Computed values

We ran DFT-LDA on SZr (space group No. 129) and found that its calculated E_gap is 0.0 eV. Measurements on SZr (NaCl type, Fm-3m) find a band gap of 0 eV (a metal, no gap).

We ran mBJ on S6SeZn7 (space group No. 44) ((001)-plane biaxial strain: -1.5%, cell clamped out of plane) (remark: doubtful: the differences between the cells may be largely numerical noise or rounding) and found that its calculated E_gap is 3.4 eV.

We ran HSE06 hybrid DFT on tetragonal O3PbTi (-2.4% (110) biaxial strain) and found that its calculated E_gap is 3.1 eV.

We ran HSE06 hybrid DFT on CHf2S2 (space group No. 139) and found that its calculated E_gap is 0.0 eV.

We ran r2SCAN meta-GGA on Ta2WC3 (space group C2/m) (at 15 GPa) and found that its calculated E_gap is 0.0 eV.

When α-O2Pt (space group No. 164) is calculated with HSE06 hybrid DFT, the calculated E_gap is 2.9 eV. Experimentally, O2Pt (P-3m1) has a band gap of 1.3 eV (film, optical).

When AlN (space group No. 194) (starting prototype: NiAs) is calculated with GW (G0W0@PBE), the calculated E_gap is 6.2 eV. Measurements on AlN (adamantine, P63mc) find a band gap of 6.2 eV (300 K).

We ran DFT (PBE) on ordered In0.75Ga0.25Sb0.25As0.75 (space group No. 160) (-1% (0001) biaxial strain) and found that its calculated E_gap is 0.0 eV.

We ran DFT-LDA on cubic S2Ti and found that its calculated E_gap is 0.0 eV. In experiments on S2Ti (C6, P-3m1), the optical gap is 0.7 eV (298 K, Ti1+xS2, x near 0).

We ran HSE06@PBE on ordered Rb0.5Li0.5TaO3 (space group No. 225) (under 7.5 GPa pressure) and found that its calculated E_gap is 4.1 eV.

We ran PBE+D3(BJ) on AlGaAsP (space group Pmm2) (-1.2% biaxial strain in the (010) plane) and found that its calculated E_gap is 1.3 eV.

When GeO2 (space group No. 141) is calculated with DFT (PBE), the calculated E_gap is 2.2 eV. As measured, GeO2 (rutile, P42/mnm) has a band gap of 4.68 eV (10 K, optical absorption).

When HfN3TiV (space group No. 156) (-0.8% (10-10) biaxial strain) is calculated with DFT (PBEsol), the calculated E_gap is 0.0 eV.

When Cd3Zn3TeS2Se3 (space group P31m) is calculated with GLLB-SC, the calculated E_gap is 1.7 eV.

We ran r2SCAN meta-GGA on MoN4NbTi2 (space group No. 10) (lattice fixed to that of ZrTi2NbN4) and found that its calculated E_gap is 0.0 eV.

When Al8Se5S3 (space group P3m1) (on the lattice of Ga8Se5S3) is calculated with HSE06@PBE, the calculated E_gap is 1.7 eV.